compound	symmetry	experiment	theory	remark	result
TbTmS4	Cm	-	HSE06	4f levels left out	calculated least direct gap 3.08 eV
TlLa3O6	Cmc2_1	-	HSE06	-	calculated least direct gap 3.27 eV; calculated band gap with spin-orbit coupling 3.13 eV; calculated least direct gap with spin-orbit coupling 3.28 eV
Na2RhF8	C2/m	-	HSE06	-	calculated least direct gap 2.16 eV
Ni5Te2O12	C2	-	HSE06	-	calculated least direct gap 1.79 eV; calculated band gap with spin-orbit coupling 1.75 eV
Sr2TmRuO6	P2_1/c	-	HSE06	4f levels left out	calculated least direct gap 2.50 eV
T′-Pr2CuO4	I4/mmm	-	HSE06	4f levels left out	calculated least direct gap 2.68 eV
NiIn2S4	Imma	-	HSE06	-	calculated least direct gap 1.92 eV
Al2TeSeCl2	Cm	-	HSE06	-	calculated least direct gap 3.28 eV; calculated band gap with spin-orbit coupling 3.15 eV; calculated least direct gap with spin-orbit coupling 3.15 eV
SiO2	I4/mcm	SiO2 (P42/mnm): optical gap 8.75 eV (single crystal, 290 K, optical absorption threshold); SiO2 (phase not stated): band gap 9.0 eV (300 K)	HSE06	-	calculated least direct gap 7.28 eV; calculated band gap with spin-orbit coupling 7.26 eV
Na2TiSe3	C2/m	-	HSE06	-	calculated least direct gap 1.80 eV; calculated band gap with spin-orbit coupling 1.50 eV
C2H5N4O3PZn	P2_1/c	-	HSE06	-	calculated least direct gap 6.13 eV; calculated band gap with spin-orbit coupling 6.10 eV
SrAg2MnCl6	R-3	-	HSE06	-	calculated least direct gap 4.56 eV
CsKFe2S4	C2	-	HSE06	-	calculated least direct gap 2.67 eV
Fr2Na3Br5	C2/m	-	HSE06	-	calculated least direct gap 4.96 eV; calculated band gap with spin-orbit coupling 4.81 eV; calculated least direct gap with spin-orbit coupling 4.81 eV
Sc7Cl12	R3	-	HSE06	-	calculated least direct gap 1.39 eV
Fr4USe4	I-42m	-	HSE06	-	calculated least direct gap 2.90 eV